[PBE] MnWSb2 [P-3m1] (remark: doubtful: the k-mesh, or the interpolation on it, may be too coarse): density of states at the Fermi level = 0.808 states/eV per atom, mean Fermi velocity = 3.450 10⁵ m/s, spin polarisation near the Fermi level = -2.86 %
[EAM (force field)] Mo6PtAl [P-4m2], +3% uniaxial strain along [100], other dimensions held: energy relative to the unstrained cell = 17.73 meV/atom, uniaxial stress, positive in tension = 11.44 GPa
[PET-OMat-S (machine-learned potential)] SrVP2 [I4/mmm]: formation energy = -0.75 eV per atom
[PBEsol] ZnHgS2 [P-4m2], +0.75% uniaxial strain along [100]: lattice constant c = 5.660 Å, density = 6.188 g/cm³, mean distance to the nearest neighbour = 2.387 Å, shortest distance from S to its first shell of neighbours = 2.337 Å, longest distance from S to its first shell of neighbours = 2.533 Å, mean transverse strain = -0.246 %
[PBE] ordered TiSi0.5Ge0.5 [C2/m], -3.6% biaxial strain in the (010) plane: density of states within about 0.2 eV of the Fermi level = 0.495 states/eV per atom, energy relative to the unstrained cell = 25.30 meV/atom, mean in-plane stress, positive in tension = -7.377 GPa
[Stillinger-Weber (force field)] CdZn3SSe3 [R3m], +2% uniaxial strain along [1-100]: volume = 23.4 Å³ per atom
[HSE06] beta-gallium nitride: calculated smallest direct gap = 2.786 eV; vs observed: band gap = 3.27 eV (sphalerite)
[r²SCAN] Cd2ZnO3 [C2/m]: density = 6.995 g/cm³, mean distance to the nearest neighbour = 2.103 Å, lattice constant a = 6.897 Å, lattice constant b = 5.845 Å, lattice constant c = 8.050 Å, β of the conventional cell = 98.28 °
[PBE+D3(BJ)] TaSnS3Se [P3m1]: lattice constant a = 3.541 Å, lattice constant c = 11.88 Å, density = 6.112 g/cm³, mean distance to the nearest neighbour = 2.546 Å
[LDA] Pt2PdNiSi4 [Pm], -1.5% biaxial strain in the (010) plane: lattice constant a = 5.337 Å, lattice constant b = 3.560 Å, lattice constant c = 5.765 Å, density = 10.12 g/cm³, mean distance to the nearest neighbour = 2.349 Å, shortest distance from Pt to its first shell of neighbours = 2.328 Å
[PBEsol] Ga3PSb2 [C222_1] (remark: doubtful: it includes the strain energy of another functional's geometry): energy relative to the I-4m2 order = -22.93 meV/atom
[PET-MAD-S 1.6+D3(BJ) (machine-learned potential)] ordered Mg0.5Cd0.5Cl2, nanosheet, +2% uniaxial strain in its plane, at right angles to a shortest lattice vector, other dimensions held: energy relative to the unstrained cell = 1.747 meV/atom, uniaxial stress, positive in tension = 0.682 N/m
[r²SCAN] Ti2VS4Se2 [P3m1], -3% biaxial strain in the (0001) plane: density of states within about 0.2 eV of the Fermi level = 0.296 states/eV per atom, spin polarisation near the Fermi level = 25.61 %, largest spin moment on one atom = 1.147 μB
[PBEsol] CaMg2Bi2 [P-3m1]: volume = 29.5 Å³ per atom; vs observed: volume = 29.76 Å³/atom (diffraction)
[PBEsol] B3AlN4 [P-43m]: lowest optical phonon at the zone centre (negative if imaginary) = 454.4 cm⁻¹, mean electronic relative permittivity = 4.724, long-wavelength refractive index (mean over directions) = 2.173, birefringence (extraordinary less ordinary index) = 0.000
[LDA] BiSbSTe2 [R3m]: formation energy = -0.26 eV per atom
[optB86b-vdW] inverse perovskite Ca3SnO, +0.75% biaxial strain in the (001) plane (remark: without LO-TO splitting): highest zone-center phonon = 312 cm⁻¹
[rev-vdW-DF2] PtTe2 (platinum ditelluride) [P-3m1], +2% uniaxial strain along [0001] (remark: without LO-TO splitting): highest zone-center phonon = 164 cm⁻¹
[PET-OMAD-S (machine-learned potential)] Cs2CdSnCl6 [P4/mmm]: volume = 30.8 Å³ per atom
[PBEsol] InGaAsSb [R3m]: formation energy = -0.08 eV per atom
[r²SCAN] TaSnTe4, nanosheet: density of states within about 0.2 eV of the Fermi level = 0.286 states/eV per atom
[PBEsol] In2AlN3 [P3m1]: volume = 13.8 Å³ per atom
[PBE+D3(BJ)] ordered InSe0.75S0.25 [R3m], -2.4% biaxial strain in the (0001) plane, other dimensions held: hole mass (harmonic mean over directions) = 0.166 m_e, mean in-plane stress, positive in tension = -2.349 GPa
[LAK] ordered Sn0.5Ge0.5Te [R-3m]: calculated band gap = 0.00 eV
[PBE+D3(BJ)] NbMoS2Se2 [P3m1]: density of states within about 0.2 eV of the Fermi level = 0.471 states/eV per atom
[rVV10] PdSeS [P2_1/c], +1% uniaxial strain along [001]: longest distance from S to its first shell of neighbours = 2.413 Å, mean transverse strain = -0.177 %
[PBE] MgAl2O4 (magnesium aluminate) [R3m] (remark: without LO-TO splitting): highest zone-center phonon = 752 cm⁻¹; vs observed: MgAl2O4 (cubic spinel, Fd-3m): highest zone-centre phonon = 768 cm⁻¹ (single crystal, confocal Raman)
[PBEsol] FePI [Pmn2_1]: calculated band gap = 0.34 eV
[PBE] La2V3Ni9As7 [P-6]: largest spin moment on one atom = 0.000 μB
[rev-vdW-DF2] SiTeI2 [C2/m]: density = 5.045 g/cm³, mean distance to the nearest neighbour = 2.658 Å, lattice constant b = 3.582 Å, β of the conventional cell = 113.5 °, mean distance from the Te site to its first shell of neighbours = 2.527 Å
[GW (G0W0 from PBEsol)] GaAl3As3P [R3m]: calculated smallest direct gap = 2.272 eV
[rev-vdW-DF2] GaB5N6 [P-62m]: formation energy = -1.03 eV per atom